Calculated properties

PBE run on Ge2Sb4Te5 in R-3m finished: V/N = 31.0 A^3/atom
r2SCAN run on I2Mo2Se in P1, non-spin-polarized finished: V/N = 28.8 A^3/atom
r2SCAN run on Ni3Co2Se5 in C2 finished: V/N = 20.1 A^3/atom
r2SCAN+U+rVV10 run on zircon-type CrO4Y finished: V/N = 13.1 A^3/atom; vs lab value: volume 13.17 Å³/atom (diffraction)
r2SCAN+rVV10 run on Br9Cs3Zr2 in R3m finished: V/N = 34.1 A^3/atom
r2SCAN+rVV10 run on KLaSr2Te4 in P2_1/m finished: V/N = 37.7 A^3/atom
PBE run on PbPdY in F-43m finished: V/N = 25.5 A^3/atom
r2SCAN run on AlF3 in R32 finished: V/N = 9.9 A^3/atom; vs lab value: AlF3 (R-3c): volume 10.92 Å³/atom (diffraction)
r2SCAN run on LaO3Tc in Pnma finished: V/N = 12.8 A^3/atom
r2SCAN+rVV10 run on K3LuBr6 in P-31c finished: V/N = 37.7 A^3/atom
r2SCAN+rVV10 run on HgPo in P3121 finished: V/N = 32.9 A^3/atom; vs lab value: HgPo (Fm-3m): volume 30.52 Å³/atom (diffraction)
rev-vdW-DF2 run on Br3IRb4 in Pm-3m finished: V/N = 43.0 A^3/atom
r2SCAN run on BiPtRb in P2_1/m, non-spin-polarized finished: V/N = 33.7 A^3/atom
HSEsol run on K2Te4Zn3 in C222 finished: V/N = 30.4 A^3/atom
HSE06 run on BaF8MgPb2 in P4mm finished: V/N = 15.4 A^3/atom
r2SCAN run on BiZnZr in P4/nmm finished: V/N = 23.0 A^3/atom